Calculated properties

wurtzite ZnS, [11-20] axis strained uniaxially by +1.6% by PBEsol → lowest zone-center optical phonon frequency (negative if imaginary) 68.30 1/cm
Bi2Te3, sheet by PBE → electron affinity χ 4.51 eV
TlSe-type TlInS2 [I4/mcm, tetragonal] by r2SCAN (remark: without LO-TO splitting) → maximum zone-center phonon frequency (no LO-TO splitting) 337 1/cm
Sc2GaN3 [P-3m1, trigonal], -0.5% isotropic strain within the (0001) plane by PET-OMAD-S (machine-learned potential) → E(ε) − E(0) 0.819 meV per atom, average in-plane stress (tensile positive) -2.496 GPa
WMoO6 [Imma, orthorhombic], external pressure of 4 GPa by PBEsol → volume 13.5 Å³/atom
IrPtSi2 [Pmn2_1, orthorhombic], [100] axis strained uniaxially by +1% by PBEsol → electronic DOS in a window of about ±0.2 eV centered on the Fermi energy 0.131 states/eV per atom
Zr2FePt3 [R-3m, rhombohedral], [0001], [1-100] shear strain component = +5.4% by MACE-MPA-0 (machine-learned potential) → E(ε) − E(0) 10.28 meV per atom, shear stress 3.553 GPa
Cs2HfCl6 [Fm-3m, cubic] by PBE → calculated direct gap Eg,dir 4.281 eV [lab value: optical gap 5.6 eV (powder, photoluminescence excitation maximum of the intrinsic 375 nm emission)]